DFT results

At the DFT (PBEsol) level, MnPd₂Ge (Fm3̄m) (on the lattice of MnCo2Ge) (remark: without LO-TO splitting) shows a highest-frequency Γ mode without LO–TO splitting of 323 cm-1.
At the MACE-MPA-0 (machine-learned potential) level, LiPd₄PBi₂ (P4/mmm) (remark: without LO-TO splitting) shows a highest-frequency Γ mode without LO–TO splitting of 283 cm-1.
According to SevenNet-l3i5 (machine-learned potential), LiInSnO₄ (Pmc2₁) (remark: without LO-TO splitting) has a highest-frequency Γ mode without LO–TO splitting of 649 cm-1.
Experiment gives GaP (F-43m) a highest zone-centre phonon of 367 cm⁻¹ (zinc blende, Raman spectroscopy). At the MACE-MPA-0 (machine-learned potential) level, zinc-blende GaP (F-43m) (remark: without LO-TO splitting) shows a highest-frequency Γ mode without LO–TO splitting of 331 cm-1.
At the revPBE level, TiW (Cmmm) (+1% biaxial strain in the (001) plane) (remark: without LO-TO splitting) shows a highest-frequency Γ mode without LO–TO splitting of 235 cm-1.
According to DFT (PBEsol), cubic Laves phase SrAl₂ (remark: without LO-TO splitting) has a highest-frequency Γ mode without LO–TO splitting of 303 cm-1.
According to DFT (PBE), NiTi martensite (-4.5% biaxial strain in the (010) plane, other dimensions held) (remark: without LO-TO splitting) has a highest-frequency Γ mode without LO–TO splitting of 297 cm-1.
According to DFT (PBE), ordered Mg₀.₅Cd₀.₅Se (R3m) (+1% biaxial strain in the (10-10) plane) (remark: without LO-TO splitting) has a highest-frequency Γ mode without LO–TO splitting of 263 cm-1.